Computed values

Na2BiNbO6 [R3]
functional: MACE-MPA-0 (machine-learned potential)
volume per atom: 13.1 Å^3/atom

HfZrS4 [R-3m], under 6 GPa pressure
functional: DFT-r2SCAN
volume per atom: 18.1 Å^3/atom

CdHgZn2S4 [P3m1]
functional: PET-MAD-S 1.6 (machine-learned potential)
remark: without LO-TO splitting
maximum zone-center phonon frequency (no LO-TO splitting): 336 cm^-1

Cu2PbO2 [C2/c], (001) in-plane biaxial strain of -1.5%
functional: DFT-PBE
remark: doubtful
hole effective mass (harmonic mean over directions): 1.414 m₀

Ti3MoSi3Ge [Pm], -1% uniaxial strain along [100]
functional: DFT-PBEsol
remark: doubtful: it relaxed to a cell whose proportions differ from the given one's by over 8%
volume per atom: 14.4 Å^3/atom

Zn2InAlO5 [P6_3/mmc]
functional: HSE06@PBE
calculated direct band gap: 3.469 eV

Ge2SSe [Pmn21]
functional: rVV10
remark: without LO-TO splitting
maximum zone-center phonon frequency (no LO-TO splitting): 287 cm^-1

Ge3S4Se2 [P-3m1]
functional: PBE+D3(BJ)
formation enthalpy: -0.26 eV atom⁻¹

FeCoPd [Imm2]
functional: DFT-PBEsol
volume per atom: 12.3 Å^3/atom

Pb3SnO [Pm-3m]
functional: DFT-PBEsol
volume per atom: 25.0 Å^3/atom

α-quartz germania [P3_221]
functional: DFT-PBE
static dielectric constant ε0: 6.4
measured: GeO2 (phase not stated): static permittivity = 7.44 (in the basal plane, 298 K, infrared)

zinc-blende HgSe [F-43m]
functional: DFT (LDA)
volume per atom: 28.2 Å^3/atom
measured: volume = 28.07 Å³/atom (diffraction)